Calculated properties

formula, symmetry, theory, shear elastic modulus [GPa], modulus of elasticity [GPa], ν, density [g/cm3], bulk modulus −V(∂P/∂V) [GPa], elastic anisotropy (universal index), experiment
tetragonal ordered Mg0.5Zn0.5Pt, P4/mmm, r2SCAN, 69.1, 182, 0.32, 13.6, 165, 0.77, -
monoclinic ordered Sr0.5Ca1.5CuO3, Cm, r2SCAN, 67.2, 170, 0.26, 4.61, 116, 0.71, -
orthorhombic Pb3O2Br2, Pnma, r²SCAN+rVV10, 13.9, 35.7, 0.29, 7.68, 27.1, 1.0, -
half-Heusler BiNiMg, F-43m, r2SCAN, 39.3, 101, 0.28, 8.14, 78.0, 0.01, -
triclinic Cu6AgLa4S10, P-1, r2SCAN, 29.1, 77.2, 0.33, 5.50, 73.4, 0.65, -
triclinic C7H5Cl2FN2O3, P-1, r²SCAN+rVV10, 7.3, 18.8, 0.30, 1.95, 14.6, 4.2, -
CsScS2, R-3m, r²SCAN+rVV10, 33.0, 81.9, 0.24, 3.94, 52.9, 0.58, -
tetragonal Cu2Pd5La2, P4/mmm, r2SCAN, 25.8, 72.1, 0.40, 9.48, 115, 0.53, -
tetragonal Zn4Sc3La, P4/mmm, r2SCAN, 34.4, 88.4, 0.29, 5.41, 68.8, 0.98, -
cubic SnCu6Y12, Im-3, r2SCAN, 27.8, 71.7, 0.29, 5.38, 57.1, 0.09, -
orthorhombic CrNdO3, Pnma, r²SCAN+U, 99.6, 255, 0.28, 7.02, 192, 0.24, "density = 7.088 g/cm³ (perovskite, from unit-cell volume)"
monoclinic Al2Si2O9H4, Cc, r²SCAN+rVV10, 24.1, 62.3, 0.29, 2.67, 47.0, 17, "density = 2.6 g/cm³ (dickite, 298 K, X-ray); Al2Si2O9H4 (P1): bulk modulus = 66.39 GPa (powder, synchrotron X-ray diffraction in a diamond anvil cell to 3 GPa); Al2Si2O9H4 (kaolinite, P1): shear modulus = 19.7 GPa, Young's modulus = 51.97 GPa, Poisson's ratio = 0.319"